Compound & Symmetry & System & Method & Remark & Cell volume per atom [Å³/atom] & experimental value \\
\hline
MgSe₂Sr & P4/mmm, no. 123 & - & r2SCAN+rVV10 & - & 26.1 & - \\
Pb₆SnTe₇ & R-3, no. 148 & - & DFT (PBEsol) & - & 33.1 & - \\
MnNiPdPt & Pmmm, no. 47 & - & DFT (PBEsol) & - & 13.3 & - \\
BiGaSe₂Te & P3m1, no. 156 & 1.5 GPa & DFT-LDA & - & 24.4 & - \\
NiPd₄Si₈Ti₃ & Pm, no. 6 & under uniaxial strain of -1.5% in the [100] direction & DFT (PBE) & - & 14.6 & - \\
CN₂Zr₃ & P-3m1, no. 164 & under biaxial strain of -0.75% in the (11-20) plane & DFT (PBEsol) & - & 12.0 & - \\
zinc-blende SZn & F-43m, no. 216 & under biaxial strain of +0.8% in the (001) plane & Stillinger-Weber (force field) & - & 19.9 & unstrained SZn (F-43m): volume 20.51 Å³/atom (diffraction) \\
ordered GaP₀.₈As₀.₂ & I-4m2, no. 119 & - & DFT (PBE) & - & 21.3 & - \\
ordered In₀.₇₅Al₀.₂₅As & Pm, no. 6 & - & LAK & - & 28.2 & - \\
CSi₅ & P-6m2, no. 187 & under biaxial strain of -0.5% in the (0001) plane & DFT (r2SCAN) & - & 16.5 & - \\
MnPS4 & C2/m & - & r2SCAN+rVV10 & - & 20.6 & - \\
AsB & Fmm2, no. 42 & - & r2SCAN+rVV10 & - & 19.0 & AsB (F-43m): volume 13.63 Å³/atom (diffraction) \\
ordered Ga₀.₅Al₀.₅As & P-3m1, no. 164 & - & MACE-MPA-0 (machine-learned potential) & - & 19.1 & - \\
GaO₄V₂ & Fd-3m, no. 227 & under biaxial strain of -2% in the (110) plane & PET-MAD-S 1.6 (machine-learned potential) & - & 9.9 & - \\
GeSc₂Se₂Te₂ & I-4m2, no. 119 & - & DFT-LDA & - & 24.6 & - \\
As₂PbS₄ & Pnma, no. 62 & under biaxial strain of +1.5% in the (010) plane & PET-OMat-S (machine-learned potential) & - & 24.4 & unstrained As2PbS4 (Pnma): volume 23.16 Å³/atom (diffraction) \\
IrNiSi₂ & Pmc2₁, no. 26 & - & PET-OMat-S (machine-learned potential) & - & 13.3 & - \\
rock-salt BrNa & - & under biaxial strain of +3% in the (001) plane & DFT (PBEsol) & - & 27.4 & unstrained BrNa (Fm-3m): volume 26.64 Å³/atom (diffraction) \\
Fe₂Y & P6₃/mmc, no. 194 & ferromagnetic & DFT (PBE) & doubtful & 16.3 & - \\
GaPtRe₂ & Pmmm, no. 47 & - & MACE-MPA-0 (machine-learned potential) & - & 14.9 & - \\
Al₂As₃Ga₄N₃ & P3m1, no. 156 & - & DFT (PBEsol) & - & 16.3 & - \\
ordered Sc₀.₅Ga₀.₅N & R-3m, no. 166 & under biaxial strain of +1% in the (10-10) plane & DFT (r2SCAN) & - & 10.6 & - \\
YScAlN3 & P3m1 & - & AM05 & - & 11.3 & - \\
GeO₅W & I4mm, no. 107 & - & DFT-LDA & - & 16.0 & - \\
Ag₄Na₄SSeTe₂ & I4mm, no. 107 & - & DFT (r2SCAN) & - & 23.1 & - \\
Al₂GaP₃ & Cc, no. 9 & under biaxial strain of -1.5% in the (001) plane & PET-MAD-S 1.6 (machine-learned potential) & - & 20.0 & - \\
ordered Hf₀.₂₅Zr₀.₇₅S₂ & P-43m, no. 215 & - & SevenNet-0+D3(BJ) (machine-learned potential) & - & 20.1 & - \\
Sc4YAl2N7 & R3m & - & PET-OMat-S+D3(BJ) (machine-learned potential) & - & 10.8 & - \\
BaSrTi2O6 & Fm-3m & +1% biaxial strain in the (001) plane & MACE-MPA-0 (machine-learned potential) & - & 12.9 & - \\
Nb & Im-3m & - & DFT (r2SCAN) & - & 18.3 & volume 17.98 Å³/atom (diffraction) \\
moissanite-6H (CSi) & - & input structure: variant 2 in space group P63mc & DFT-LDA & - & 10.2 & volume 10.36 Å³/atom (6-layer polytype, diffraction) \\
4H-CdI₂ & P6₃mc, no. 186 & - & PBE+D3(BJ) & - & 35.4 & CdI2 (P3m1): volume 35.47 Å³/atom (diffraction) \\